According to OFR2, a neutral P-on-As antisite (P_As) (site 2 of 3) in Ga6PAs5 (P-4m2) (24-atom cell) has a calculated widest band gap in the vicinity of the Fermi level of 0.979 eV and a calculated highest occupied to lowest unoccupied eigenvalue gap of 0.979 eV.
According to DFT-LDA, LaGe2NbO8 (I-4) has a calculated widest band gap in the vicinity of the Fermi level of 2.542 eV and a calculated highest occupied to lowest unoccupied eigenvalue gap of 2.542 eV.
At the HISS level, CaSnO3 (calcium metastannate) (R-3) shows a calculated widest band gap in the vicinity of the Fermi level of 5.997 eV and a calculated highest occupied to lowest unoccupied eigenvalue gap of 5.997 eV. Experimentally, it has a band gap of 4.4 eV (powder, optical absorption).
At the DFT-LDA level, Bi substituting for Te in Cs2TeI4 (I4/mmm) (1 in 4) (remark: doubtful) shows a calculated widest band gap in the vicinity of the Fermi level of 0.578 eV.
At the r2SCANh level, Ca2AlGeAs (P-1) shows a calculated widest band gap in the vicinity of the Fermi level of 0.538 eV and a calculated highest occupied to lowest unoccupied eigenvalue gap of 0.538 eV.
At the GW (G0W0@r2SCAN) level, Ga substituting for In in InAl4P3Sb2 (R3m) (1 in 4) shows a calculated widest band gap in the vicinity of the Fermi level of 1.125 eV and a calculated highest occupied to lowest unoccupied eigenvalue gap of 1.125 eV.
According to hybrid DFT (HSE06), a neutral H interstitial in SnGe3Si6 (I-4m2) (30-atom cell) has a calculated widest band gap in the vicinity of the Fermi level of 0.476 eV and a calculated highest occupied to lowest unoccupied eigenvalue gap of 0.000 eV.
At the HSE06+D3(BJ) level, AsTe2 (P21) shows a calculated widest band gap in the vicinity of the Fermi level of 0.334 eV and a calculated highest occupied to lowest unoccupied eigenvalue gap of 0.334 eV.
According to HISS, SnGe3O8 (C2) has a calculated widest band gap in the vicinity of the Fermi level of 6.125 eV and a calculated highest occupied to lowest unoccupied eigenvalue gap of 6.125 eV.
At the r2SCANh level, substitutional Sc on the Ni site (Sc_Ni) in ilmenite nickel titanium trioxide (R-3) (12.5% Sc) (remark: not the ground state; doubtful: the run may have ended in a false, metastable or unconverged electronic or spin state) shows a calculated widest band gap in the vicinity of the Fermi level of 3.175 eV and a calculated highest occupied to lowest unoccupied eigenvalue gap of 0.000 eV.
According to hybrid DFT (HSE06), substitutional Np on the U site (Np_U) in K2UO4 (potassium monouranate) (I4/mmm) (1 in 5) (remark: doubtful) has a calculated widest band gap in the vicinity of the Fermi level of 3.752 eV.
According to DSH, Cs2HgI4 (caesium tetraiodomercurate) (P21) has a calculated widest band gap in the vicinity of the Fermi level of 4.377 eV and a calculated highest occupied to lowest unoccupied eigenvalue gap of 4.377 eV.
At the DD-r2SCANH level, CaPdO3 (Cmcm) shows a calculated widest band gap in the vicinity of the Fermi level of 2.273 eV and a calculated highest occupied to lowest unoccupied eigenvalue gap of 2.273 eV.
According to hybrid DFT (HSE06), a sheet of Ge2O3 has a calculated widest band gap in the vicinity of the Fermi level of 5.009 eV and a calculated highest occupied to lowest unoccupied eigenvalue gap of 5.009 eV.
At the HSE12s level, substitutional Sb on the Zr site (Sb_Zr) in zircon (ZrSiO4) (1 in 8) (remark: doubtful) shows a calculated widest band gap in the vicinity of the Fermi level of 2.771 eV. In the lab, undoped ZrSiO4 (body-centred tetragonal, I41/amd) shows a band gap of 6.5 eV (approximate).
According to DD-RSH-CAM, substitutional Rh on the Si site (Rh_Si) (site 3 of 3) in HP2-silicon(IV) sulfide (1 in 12) has a calculated widest band gap in the vicinity of the Fermi level of 2.480 eV, a calculated highest occupied to lowest unoccupied eigenvalue gap of 2.480 eV, a total magnetic moment per cell of 1 μB and a largest on-site spin moment of 0.638 μB.